Formula & Space group & System & lab value & Theory & Remark & Result \\
\hline
FeCoNiAl intermetallic & F$\bar{4}$3m & neutral vacancy on the Co sublattice (V$_\text{Co}$), 32-site supercell & - & r2SCAN meta-GGA & - & avg. 1NN radial relaxation around the defect (+ outward, − inward) -0.059 Å; largest host-atom relaxation distance 0.094 Å \\
H$_3$OBr & - & neutral vacancy on the H sublattice (V$_\text{H}$) in a sheet, 35-site supercell & - & r²SCAN+D3(BJ)-ATM & - & total spin moment per cell 1 μB; max. atomic spin moment m$_s$ 0.406 μB \\
Sr$_2$Au$_4$InGa$_3$ intermetallic & P$\bar{4}$m2 & neutral Au self-interstitial (Au$_\text{i}$), relative to the pure elements, supercell of 30 atoms & - & mBEEF & doubtful: it includes the strain energy of another functional's geometry & energy of formation 0.76 eV \\
platinum cobalt oxide (PtCoO$_2$) & R$\bar{3}$m & - & a = 2.82, c = 17.8 Å (delafossite) & r2SCAN meta-GGA & - & a 2.824 Å; c 17.84 Å \\
Ga$_2$S$_2$Te & I4$_1$md & Bi on the S site (Bi$_\text{S}$), site fraction 1/16 & - & TM & - & total spin moment per cell 1 μB; max. atomic spin moment m$_s$ 0.164 μB \\
strontium bismuth oxide (SrBiO$_3$) & - & (11$\bar{2}$0) slab, film thickness ~12 Å, plane indexed on the ordered lattice, Se replacing the outermost O atoms & - & r2SCAN meta-GGA & - & EA 5.21 eV \\
ThAu$_2$In intermetallic & Fm$\bar{3}$m & - & - & OFR2 & doubtful: it includes the strain energy of another functional's geometry & E$_{form}$ -0.67 eV per atom \\
TiPd4Au3 & I4/mmm & neutral H interstitial, 32-atom cell & - & HSE06 hybrid DFT & - & DOS near E$_F$ (about ±0.4 eV) 0.359 states/eV per atom \\
B5P3AsSb & R3m & S substituting for P (site 3 of 3), 1 in 12 & - & HSE06 hybrid DFT & doubtful: it includes the strain energy of another functional's geometry & energy of substitution 2.01 eV \\
TaW$_5$Pt$_2$ intermetallic & P$\bar{4}$m2 & - & - & PET-OMAD-S (machine-learned potential) & - & E$_{form}$ -0.07 eV per atom \\
tin bismuth lead oxide (SnBi$_2$PbO$_6$) & R3 & - & - & PBEsol0 & - & calculated band gap E$_g$ 3.64 eV \\
cesium platinum oxide (Cs$_4$PtO$_4$) & I4/m & (100) surface, 8.5 Å slab & - & GGA-PBEsol & - & surface energy γ 0.34 J/m² \\
β-RuP$_4$ & P$\bar{1}$ & - & volume = 15.44 Å³/atom (diffraction) & GGA-PBEsol & - & volume 15.3 Å^3/atom \\
GaIn$_4$AsSb$_4$(010) surface & Imm2 & 9.0 Å slab & - & HISS & - & calculated band gap E$_g$ 1.24 eV \\
η-carbide-type Ni$_2$Ti$_4$O & - & Cu on the Ni site (Cu$_\text{Ni}$), site fraction 1/8 & - & HSE06 hybrid DFT & doubtful: it includes the strain energy of another functional's geometry & energy of substitution 0.61 eV \\
CrInFBr$_2$ & P4/mmm & neutral vacancy on the In sublattice (V$_\text{In}$), 30-site supercell & - & GGA-PBEsol & - & DOS near E$_F$ (about ±0.4 eV) 0.213 states/eV per atom; spin polarisation of the electronic states near the Fermi level 99.23 %; total spin moment per cell 23 μB; max. atomic spin moment m$_s$ 3.128 μB \\
La2AgSi3 & Fmmm & - & - & r2SCAN meta-GGA & - & a 8.416 Å; lattice constant b 8.896 Å; c 14.51 Å \\
Ta$_2$Mo intermetallic & P$\bar{3}$m1 & W on the Ta site (W$_\text{Ta}$) (next to 6 Mo and 2 Ta), site fraction 1/24 & - & r2SCAN meta-GGA & - & a 4.613 Å; c 5.547 Å; avg. dopant–NN distance (8 neighbors) 2.785 Å; ΔV$_{atom}$/V$_{atom}$ -0.396 % \\
yttrium scandium silicide (Y$_7$ScSi$_8$) & C2/m & pair in the close arrangement & - & HSE12s & - & DOS near E$_F$ (about ±0.4 eV) 0.431 states/eV per atom \\
PoGa$_2$Se$_4$(101) surface & I4/m & 9.7 Å slab & - & GGA-PBEsol & - & calculated band gap E$_g$ 1.38 eV \\
3R-MoS$_2$ & - & Sb on the S site (Sb$_\text{S}$) (site 2 of 2), site fraction 1/32 & - & r²SCAN+D3(BJ) & - & calculated largest energy gap near the Fermi level 0.867 eV; calculated energy separation between the highest filled and lowest empty states 0.000 eV \\
La2ZnIn & P4/mmm & - & - & r2SCAN meta-GGA & - & a 3.840 Å; c 7.785 Å; mass per unit volume 6.625 g cm⁻³; mean nearest-neighbour distance 3.296 Å; minimum atomic pair distance r$_{min}$ 3.248 Å \\
Sr$_2$RhGa intermetallic & R3m & - & - & MACE-MPA-0 (machine-learned potential) & - & E$_{form}$ -0.50 eV per atom \\
Sr$_2$Ga$_2$Al intermetallic & C2/m & (010) surface, 4.6 Å slab & - & WC & doubtful: it includes the strain energy of another functional's geometry & surface energy γ 0.84 J/m² \\